With DFT-r2SCAN, we obtain for CrRh4Pt4 (space group I4/mmm) a G of 127 GPa, a modulus of elasticity of 325 GPa, a transverse contraction ratio of 0.28, a mass density of 16 g/cm^3, a bulk modulus of elasticity of 250 GPa and a universal anisotropic index of 0.27.
With DFT-r2SCAN, we obtain for CrMn2Ni (space group P4/mmm) a spectral position of the reflectivity minimum of 520 nm and a minimum reflectance of the dip of 43 %.
With r2SCAN+rVV10, we obtain for TaPtS5 (space group Cmcm) a reflectivity at 450 nm of 38 %, a reflectivity at 550 nm of 38 %, a reflectivity at 633 nm of 34 % and a reflectivity at 650 nm of 34 %.
With r2SCAN+rVV10, we obtain for Ba2Bi3 (space group Pnna) a cell volume per atom of 39.2 Å^3/atom. As measured, Ba2Bi3 (Immm) has a volume of 38.43 Å³/atom (293 K, diffraction).
With DFT-r2SCAN, we obtain for Zr5Si2As (space group I4/mcm) a color coordinate L* of 74, a CIELAB a* (+ red, − green) of 1, a colour coordinate b* of 0.00 and a CIE 1976 a,b chroma of 1.
Calculations on Zr6C5 (space group C2/m) with DFT-r2SCAN yield a mean Zr Bader volume of 13.7 Å^3 and a mean C Bader volume of 15.1 Å^3.
Calculations on Nb2Cr3B4 (space group P21/c) with DFT-r2SCAN yield an electric field gradient V_zz at Nb of 4.40 ×10²¹ V/m², an asymmetry parameter of the electric field gradient at Nb of 0.23, a magnitude of the Nb quadrupole coupling constant of 34.0 MHz and a highest zero-field quadrupole resonance frequency of the Nb nuclei of 5.65 MHz.
With r2SCAN+rVV10, we obtain for NdPdScTe3 (space group P21/m) a barycentre of the filled part of the Te 5s band referenced to the Fermi energy of -11.69 eV, a Te 5p orbital occupancy per atom of 4.5 and a barycentre of the filled part of the Te 5p band referenced to the Fermi energy of -3.32 eV.
With DFT-HSE06, we obtain for RbSnH (space group P21/m) a calculated band gap of 1.00 eV.
Calculations on Cr4RuIr (space group F-43m) with DFT-r2SCAN yield a DOS at E_F of 0.70 per eV per atom.
Calculations on Sn3As4 (space group P-43m) with r2SCAN+rVV10 yield a bulk/shear modulus ratio of 1.72, a P-wave velocity V_P of 3.76 km/s, a speed of sound (transverse waves) of 2.15 km/s, a v_m of 2.39 km/s, a Debye characteristic temperature of 235 K and a κ_ph,min of 0.49 W/m·K.
With DFT-r2SCAN, we obtain for LaHgO2Cl (space group P21/m) a mean La Bader volume of 19.3 Å^3, a mean Hg Bader volume of 21.7 Å^3, a mean O Bader volume of 13.8 Å^3 and a mean Cl Bader volume of 29.1 Å^3.